Calculated properties

With PBE, we obtain for monoclinic TaHf2S5Se (#8) (+3% biaxial strain in (001), no Poisson relaxation) an average DOS within approximately ±0.2 eV of the Fermi level of 0.320 states/eV per atom.

With PBEsol, we obtain for alpha-quartz SiO2 (P3221) (at 5 GPa) (remark: doubtful: it includes the strain energy of another functional's geometry) an enthalpy relative to the P6222 phase of -52.63 meV/atom.

Calculations on tetragonal Al3Ga2As5 (#119) with r2SCAN+D3(BJ) yield an average electron effective mass of 0.16 mₑ.

With PBEsol, we obtain for trigonal Ti3Ta3C4 (#156) a net magnetic moment μ of 0.0 μB/atom.

With SevenNet-l3i5 (machine-learned potential), we obtain for orthorhombic Sc2YN3 (#71) (uniaxial [100] strain of +1%) an elastic strain energy of 1.184 meV/atom and an axial stress under uniaxial loading (tensile positive) of 2.978 GPa.

Calculations on a sheet of VSSe (+1% biaxial strain in its plane) with PBE+U (remark: doubtful) yield an ionization potential of 6.4 eV.

Calculations on spinel In2MgO4 (#227) with PET-MAD-S 1.6 (machine-learned potential) yield a VRH shear modulus G of 62.53 GPa, a Young's modulus E in the Hill approximation of 164.8 GPa, a second-order elastic constant C11 of 211.5 GPa, a second-order elastic constant C12 of 119.6 GPa, a second-order elastic constant C44 of 76.89 GPa and a Poisson's ratio (Voigt–Reuss–Hill average) of 0.317.

With PBE, we obtain for orthorhombic Os2B3C (#31) a volume of 9 Å3/atom.

Calculations on PbZnTe2 (I4/mcm) (at 8 GPa) with PBE yield a unit cell dimension a of 7.641 angstrom, a unit cell dimension c of 6.866 angstrom, a crystallographic density Dx of 8.745 g/cc, an average distance from each atom to its closest neighbor of 2.811 angstrom, a shortest bond length from Te to its first coordination sphere of 2.657 angstrom and a maximum first-shell Te–neighbour separation r_max of 2.657 angstrom.

With PBE, we obtain for InBSCl4 (F-43m) a lowest q = 0 optical phonon frequency ν_opt (minus sign if imaginary) of -78.68 cm⁻¹.

With PBE, we obtain for orthorhombic NbTiO4 (#65) an average DOS within approximately ±0.2 eV of the Fermi level of 0.565 states/eV per atom.

With PW91, we obtain for cubic MoWO6 (#225) (+3% biaxial strain parallel to (001)) a volume of 15 Å3/atom.

Calculations on K3Cr2F9 (P63/mmc) with PBE+U yield a net magnetic moment μ of 0.0 μB/atom.

With PBEsol, we obtain for tetragonal Al2Ru (#139) an incompressibility of 179 GPa.

With LDA, we obtain for cubic PbZnEr (#216) (+3% biaxial strain in (001), no Poisson relaxation) (remark: not the ground state) a net magnetic moment μ of 0.7 μB/atom.

With PBEsol+D3(BJ), we obtain for wurtzite BN (remark: without LO-TO splitting) a highest optical phonon frequency at Γ of 1124 cm⁻¹. Measurements on BN (hexagonal, AA' stacking, P63/mmc) find a highest zone-centre phonon of 1367 cm⁻¹ (infrared spectroscopy).

With PET-OMAD-S (machine-learned potential), we obtain for rock-salt TiN (Fm-3m) an incompressibility of 284 GPa. Measurements on TiN (Fm-3m) find a bulk modulus of 277 GPa.

With r2SCAN, we obtain for LiCdAuSn (F-43m) (on the lattice of LiMgAuSn) an average distance from each atom to its closest neighbor of 2.869 angstrom and an average nearest-neighbor distance at the 8-coordinate Cd site of 2.869 angstrom.

With AM05, we obtain for rhombohedral Sn2CdZnO6 (#146) (remark: doubtful: it includes the strain energy of another functional's geometry) a formation energy per atom of -1.4 eV/atom.

Calculations on cubic AgRu2Ti (#225) with SevenNet-l3i5 (machine-learned potential) yield a lowest q = 0 optical phonon frequency ν_opt (minus sign if imaginary) of -93.88 cm⁻¹.

With PBEsol, we obtain for InSbSTe2 (Pm) a crystallographic density Dx of 6.043 g/cc, an average distance from each atom to its closest neighbor of 2.755 angstrom, a unit cell dimension a of 7.120 angstrom, a b-axis length of 4.133 angstrom, a unit cell dimension c of 10.16 angstrom and a conventional unit cell angle β of 105.7 degrees.

Calculations on orthorhombic HgNa2SiO4 (#20) with LAK (remark: doubtful: it includes the strain energy of another functional's geometry) yield a formation energy per atom of -2.0 eV/atom.

Calculations on ScCo3P2 (P6/mmm) (+2.4% shear strain between [1-100] and [0001]) with PBE yield a calculated electronic band gap of 0.0 eV.

With rVV10, we obtain for B2NSb (Amm2) a formation energy per atom of 0.6 eV/atom.